How well do first-principles methods describe K2NiF4-type La2NiO4?

Lattice constant c. Calculations give 12.46 Å with HSE06, 12.86 Å with PBE, 12.66 Å with PBEsol and 12.49 Å with r2SCAN. In the lab it is 12.683 Å (K2NiF4 type), 12.652 Å (K2MgF4 type), 12.667 Å (K2NiF4 type) and 12.646 Å (diffraction).

Lattice constant a. Calculations give 3.831 Å with PBE, 3.885 Å with r2SCAN, 3.913 Å with PBEsol and 5.482 Å with HSE06. Experiment gives 3.862 Å (K2NiF4 type).

Band gap. Calculations give 1.73 eV with r²SCAN+U, 1.15 eV with r²SCAN+rVV10, 0.00 eV with vdW-DF2, 2.62 eV with HSE06, 0.00 eV with rVV10, 1.94 eV with PBE+U, 0.00 eV with SCAN, 0.00 eV with PBE, 1.12 eV with r2SCAN, 0.00 eV with LDA, 0.00 eV with PBEsol, 0.70 eV with MN15-L, 2.03 eV with GW (G0W0@r²SCAN) and 3.80 eV with r²SCAN0. Experiment gives 4.0 eV (K2NiF4 type).